According to PBE, cubic LuNiBi (space group F-43m, no. 216) (lattice fixed to that of LuNiSb) has a B0 of 112 GPa.

According to r²SCAN, Pb2FeTaO6 (space group Fm-3m) (no spin) has a lattice constant a of 7.838 Å, a mass density of 10.31 g/cm³ and a nearest-neighbor distance averaged over all atoms of 2.105 Å.

According to rev-vdW-DF2, YNbSe2Te2 (space group P-6m2) (at 2 GPa) has a cell volume per atom of 26 Å³/atom.

At the MACE-MPA-0 (machine-learned potential) level, rhombohedral CuAl3 (space group R-3m, no. 166) shows a cell volume per atom of 15 Å³/atom.

At the PBE level, Zr6Mn7Al16 (space group Fm-3m) shows a formation energy from the elements of -0.4 eV per atom.

At the PBEsol level, monoclinic SnSi2O6 (space group C2, no. 5) (remark: doubtful) shows a hole effective mass mh* harmonically averaged over directions of 3.106 mₑ.

According to PBE+D3, Li4CaSe2I2 (space group P4/mmm) has a hole effective mass mh* harmonically averaged over directions of 0.602 mₑ, a Hill-averaged shear modulus GH of 11.90 GPa, a VRH Young's modulus of 31.03 GPa, an elastic stiffness c11 of 40.15 GPa and an elastic stiffness c12 of 21.57 GPa.

According to RPBE+D3, trigonal SnGeSSe3 (space group P3m1, no. 156) ((0001)-plane biaxial strain: -2.4%, cell clamped out of plane) (remark: doubtful: the gap is so narrow that the bands may be crossed or inverted) has a calculated lowest direct bandgap of 0.588 eV.

At the r²SCAN level, MgCdZn2O4 (space group P3m1) (+1.5% biaxial strain in the (0001) plane) shows a strain perpendicular to the (0001) plane of -1.486 %.

According to AM05, a 2D form of indium monosulfide has an IP of 6.3 eV.

According to PBEsol, Ni4In (space group P-6m2) has a DOS within ~0.2 eV of EF of 1.496 states/eV per atom, a spin polarization ratio near the Fermi energy of -65.13 % and a maximum spin magnetic moment on a single atom of 0.722 μB.

According to LDA, L10 manganese aluminum has a cell volume per atom of 12 Å³/atom.

According to PBEsol, hexagonal MgLi3 (space group P6_3/mmc, no. 194) has a cell volume per atom of 20 Å³/atom.

According to PBE, CoNi3B2 (space group C2) (-3.6% biaxial strain in the (100) plane, other dimensions held) (remark: doubtful) has an energy difference ΔE with respect to the unstrained lattice of 46.58 meV atom⁻¹.

According to PBEsol, cubic Ba2HgTeO6 (space group Fm-3m, no. 225) has a lowest optical-branch frequency at the BZ center (negative for an imaginary mode) of -126.1 cm-1.

According to GFN1-xTB (tight binding), orthorhombic NbW3Se8 (space group Pmm2, no. 25) has a DOS within ~0.4 eV of EF of 0.304 states/eV per atom, a Hill-averaged shear modulus GH of 32.74 GPa, a VRH Young's modulus of 81.58 GPa and a Hill-averaged Poisson ratio of 0.246.

According to MACE-MPA-0 (machine-learned potential), trigonal Ti2NbCN2 (space group P3m1, no. 156) has a B0 of 279 GPa.

According to PBE, monoclinic tungsten trioxide (space group P2_1/c, no. 14) has a unit cell dimension c of 7.845 Å, a mass density of 6.709 g/cm³ and an angle between the a and c axes of the conventional cell of 90.00 deg. In the lab, it shows a = 7.297, b = 7.528, c = 7.68 Å (monoclinic, powder, P21/n setting, XRD Rietveld refinement, on the paper's own axes) and a density of 7.16 g/cm³.

According to PBE, YLuV2O8 (space group I-4m2) (+2% biaxial strain in the (001) plane) has a cell volume per atom of 14 Å³/atom.

According to HSE06@PBE, tetragonal ordered Hf0.5Zr0.5O2 (space group I4_1/a, no. 88) has a calculated band gap Eg of 6.3 eV.

According to vdW-DF-cx, rhombohedral Bi2RuFeO6 (space group R3, no. 146) (biaxially strained by +3% in the (0001) plane) has a calculated band gap Eg of 0.0 eV.

At the r²SCAN level, trigonal HgZn2SeTe2 (space group P3m1, no. 156) (biaxially strained by +4.5% in the (10-10) plane) shows a unit cell dimension c of 11.07 Å, a mass density of 6.076 g/cm³, a nearest-neighbor distance averaged over all atoms of 2.616 Å, a shortest Hg–neighbor distance in the first coordination shell of 2.715 Å, a maximum distance from Hg to its first-shell neighbors of 2.896 Å and a strain perpendicular to the (10-10) plane of -3.597 %.

At the PBE level, orthorhombic CsFe2Se3 (space group Cmcm, no. 63) (remark: not the ground state; doubtful) shows a DOS within ~0.4 eV of EF of 0.670 states/eV per atom.

According to SCAN, hexagonal CoNi3 (space group P6_3/mmc, no. 194) has a calculated band gap Eg of 0.0 eV.